| formula | symmetry | case | theory | remark | result | lab value |
|---|---|---|---|---|---|---|
| monoclinic Fe₅PdSb₄ | Cm, No. 8 | - | r2SCAN | the magnetic order is undecided | maximum local magnetic moment 3.23 Bohr magnetons; net magnetization 0.87 T; spin polarization ratio at the Fermi energy (absolute value) 21 % | - |
| triclinic CuIn₂Ge₂N₅ | P1, No. 1 | - | r2SCAN | - | volume 12.8 Å³ per atom | - |
| cubic MgMo₃Co₄Ge₄ | P4̄3m, No. 215 | - | r2SCAN+rVV10 | - | crystal density 7.96 g/cm³; E_hull (compound itself excluded from the hull) -28 meV/atom; cohesive energy E_c 4.85 eV per atom | - |
| rhombohedral ordered BaTe₀.₂S₀.₈ | R3̄m, No. 166 | - | r2SCAN+rVV10 | - | crystal density 4.52 g/cm³; E_hull (compound itself excluded from the hull) 19 meV/atom; cohesive energy E_c 4.94 eV per atom | - |
| orthorhombic Al₂ZrO₅ | Pmmn, No. 59 | - | the RPA on formation and cohesion (on r2SCAN's orbitals) | - | RPA cohesive energy 6.47 eV per atom | - |
| orthorhombic BiScO₂ | Pmmn, No. 59 | - | r2SCAN+rVV10 | - | net spin moment 0.00 μ_B/atom | - |
| hexagonal Hf₂B₂Bi (0001) | P6̄m2, No. 187 | - | r2SCAN | - | electron work function 4.73 eV | - |
| monoclinic NbWS₅ | P2₁/m, No. 11 | - | r2SCAN+rVV10 | - | net spin moment 0.00 μ_B/atom | - |
| trigonal Pt₂Ga₂Te₅ | P3̄m1, No. 164 | - | r2SCAN+rVV10 | - | volume 26.0 Å³ per atom | - |
| cubic La₄As₃ | I4̄3d, No. 220 | - | r2SCAN | - | formation energy per atom -1.53 eV per atom | - |
| orthorhombic MnNi₄Al₆ | Immm, No. 71 | double counting: fixed, bands: pbesol, kelvin: 600 | PBEsol+DMFT at 600 K with a fixed double counting, paramagnetic | - | DMFT gap in the paramagnetic phase 0.0 eV; largest dynamically screened local magnetic moment along a single axis in the paramagnetic phase (DMFT) 1.66 Bohr magnetons; largest DMFT instantaneous on-site magnetic moment (z component) 2.37 Bohr magnetons | - |
| orthorhombic ScIr₅PtSnB | Imm2, No. 44 | - | r2SCAN | - | net spin moment 0.00 μ_B/atom | - |
| MoFe3Al6Si2 | P4/nmm | (111) surface | PBEsol | - | electron work function 4.58 eV | - |
| orthorhombic Cu₅MnO₄ | Immm, No. 71 | - | r2SCAN+U | - | volume 16.3 Å³ per atom | - |
| cubic NiMnTe | F4̄3m, No. 216 | - | r2SCAN | the magnetic order is undecided | maximum local magnetic moment 4.12 Bohr magnetons; net magnetization 1.08 T; spin polarization ratio at the Fermi energy (absolute value) 63 %; FM stabilisation energy against the most favourable competing order 1.6 meV per magnetic atom | - |
| orthorhombic CsNdHgPo₃ | Cmcm, No. 63 | - | HSE06 | 4f levels left out | calculated smallest direct gap 0.95 eV | - |
| trigonal BiNbSb₂Te₆ | P312, No. 149 | - | r2SCAN+rVV10 | - | net spin moment 0.00 μ_B/atom | - |
| Rh2O3(II)-type Al₂O₃ (001) | - | - | r2SCAN | - | γ_surf 1.96 J m⁻² | Al2O3 (phase not stated): mean surface energy 0.905 J/m² (polycrystal) |
| monoclinic AgHf₂Se₄ | P2/m, No. 10 | - | r2SCAN+rVV10 | - | formation energy per atom -1.21 eV per atom | - |
| Na2TeI6 | Fddd | - | HSE06 | - | calculated band gap 2.39 eV | - |
| hexagonal MnFeAl (101̄0) | P6₃/mmc, No. 194 | - | r2SCAN | perhaps lowered by a distortion | γ_surf 2.28 J m⁻² | - |
| monoclinic Y₅Si₂ | P2₁/m, No. 11 | - | r2SCAN | - | formation energy per atom -0.43 eV per atom | - |
| tetragonal Cr₇Ge | P4/nmm, No. 129 | - | r2SCAN | - | net spin moment 0.25 μ_B/atom | - |
| tetragonal NiCoAlO₄ | I4̄2d, No. 122 | - | r2SCAN | - | volume 9.2 Å³ per atom | - |
| tetragonal TiTa₂Fe₄IrSn₃ | I4̄m2, No. 119 | - | r2SCAN | - | maximum local magnetic moment 2.04 Bohr magnetons; net magnetization 0.00 T; spin polarization ratio at the Fermi energy (absolute value) 0.00 % | - |
| trigonal ScAl₂N₃ | P3m1, No. 156 | - | r2SCAN | - | crystal density 3.62 g/cm³; E_hull (compound itself excluded from the hull) 44 meV/atom; cohesive energy E_c 6.03 eV per atom; N(E_F) 0.06 per eV per atom | - |
| zinc-blende FeN | F-43m | - | PBEsol | - | compression modulus 299 GPa | FeN (P63/mmc): bulk modulus 185 GPa (single crystal, single-crystal synchrotron XRD in a diamond anvil cell) |
| B2 TiNi | Pm-3m | - | the RPA on the bulk modulus (on r2SCAN's orbitals) | - | bulk modulus K calculated within the RPA 160 GPa | bulk modulus 140 GPa (B2) |
| β-Ni₂P₂O₇ | - | - | r2SCAN+U | - | volume 10.5 Å³ per atom | Ni2P2O7 (P21/c): volume 10.42 Å³/atom (diffraction) |
| monoclinic Sr₄CaSi₂ | C2/m, No. 12 | - | r2SCAN | the magnetic order is undecided | spin polarization ratio at the Fermi energy (absolute value) 23 % | - |
| LaCr2Th2N6 | I4/mmm | (100) surface | PBEsol | - | γ_surf 1.44 J m⁻² | - |
| orthorhombic Na₂SrSn (011) | Pmmn, No. 59 | - | r2SCAN | - | γ_surf 0.35 J m⁻² | - |